## CuAu-I ordered In₀.₅Ga₀.₅As in P4̄m2, uniaxial strain ∥ [110]: +1%
PBE results
atomic volume: 27 A^3/atom

## ordered Ga₀.₇₅Al₀.₂₅P₀.₂₅As₀.₇₅ in Cm, biaxially strained by +0.8% in the (010) plane
PBEsol results
atomic volume: 22 A^3/atom

## ordered Sn₀.₁₂₅Si₀.₃₇₅Ge₀.₅ in Cm, 46% unlike-species pairs, Cm ordering
PBE results
atomic volume: 24 A^3/atom

## vanadium molybdenum boride (VMoB₄) in Pmmm
PBE results
N(E) within ~0.2 eV of EF: 0.430 states/eV per atom

## hcp Ru
GFN1-xTB (tight binding) results
atomic volume: 14 A^3/atom
experimental value: volume = 13.57 Å³/atom (diffraction)

## hcp Mg, biaxially strained by -3.6% in the (112̄0) plane
MEAM (force field) results
elastic strain energy: 13.07 meV/atom
avg. in-plane stress (+ = tension): -2.506 GPa

## ordered W₀.₅Mo₀.₅SSe in P6̄m2
SevenNet-l3i5+D3(BJ) (machine-learned potential) results
atomic volume: 19 A^3/atom

## ordered In₀.₂₅Ga₀.₂₅Al₀.₅N in P4̄2m, biaxially strained by +4.5% in the (100) plane
PBE+D3(BJ) results
calculated minimum direct band gap: 1.653 eV

## Na3Cl2I in P-3m1
HSE06@PBE results
calculated energy band gap: 3.8 eV

## CdHgZn2S4 in Cm
MACE-MPA-0 (machine-learned potential) results
bulk modulus B0: 57 GPa

## ordered InGa₀.₅Al₀.₅S₃ in P6̄m2
PBEsol results
formation energy per atom: -0.6 eV atom⁻¹

## Al3In in Pm-3m, +1.5% biaxial strain in the (111) plane
MACE-MPA-0 (machine-learned potential) results
remark: without LO-TO splitting
top zone-centre optical mode: 219 cm^-1

## tetragonal ZnF₂
revPBE+D3(BJ) results
atomic volume: 12 A^3/atom
experimental value: volume = 11.56 Å³/atom (diffraction)

## ordered AlTe₀.₂₅Se₀.₅S₀.₂₅ in P3m1, uniaxial strain ∥ [11̄00]: +0.8%
PBE+D3(BJ) results
calculated energy band gap: 0.6 eV

## titanium cobalt nickel silicide (TiCoNiSi₆) in P3m1, strained +1.5% in shear between [0001] and [112̄0]
PET-OMat-S (machine-learned potential) results
elastic strain energy: 0.850 meV/atom
shearing stress: 1.289 GPa

## PtNiGeSi in Pmn2₁, uniaxial strain ∥ [010]: +1.5%
MACE-MPA-0 (machine-learned potential) results
atomic volume: 15 A^3/atom

## ordered Sc₀.₅In₀.₅N in R3̄m, biaxially strained by +2% in the (0001) plane
PBEsol results
calculated minimum direct band gap: 1.493 eV

## rhombohedral double perovskite Ba₂BiTaO₆, biaxially strained by -1.5% in the (101̄0) plane
CHGNet 0.3.0 (machine-learned potential) results
atomic volume: 16 A^3/atom

## Na-Sn compound NaSn₃ in Pm3̄m, uniaxial strain ∥ [001]: -1.2%
MACE-MPA-0 (machine-learned potential) results
elastic strain energy: 0.358 meV/atom
axial stress under uniaxial loading (tensile positive): -0.354 GPa

## SnGeSi3 in R3m
PBEsol results
unit-cell parameter a: 4.028 Å
c: 49.48 Å
crystallographic density Dx: 3.949 g/cc
average nearest-neighbor distance: 2.412 Å
minimum first-shell distance around Sn: 2.525 Å
distance from tin to the furthest atom in its first coordination sphere: 2.639 Å

## ilmenite CdSnO₃, uniaxial strain ∥ [0001]: -1.5%
LDA results
calculated energy band gap: 1.2 eV
experimental value: unstrained CdSnO3 (ilmenite, R-3): band gap = 3.07 eV

## rhenium molybdenum sulfide (ReMoS₄), isolated sheet
r2SCAN results
IP: 4.9 eV

## face-centered cubic Mo
PBE results
atomic volume: 16 A^3/atom
experimental value: Mo (Im-3m): volume = 15.57 Å³/atom (diffraction)

## Ni-Au-Cu-Sn compound Ni₄AuCuSn₂ in Amm2, uniaxial strain ∥ [100]: +1%
PBEsol results
N(E) within ~0.2 eV of EF: 0.583 states/eV per atom
elastic strain energy: 0.519 meV/atom
axial stress under uniaxial loading (tensile positive): 1.338 GPa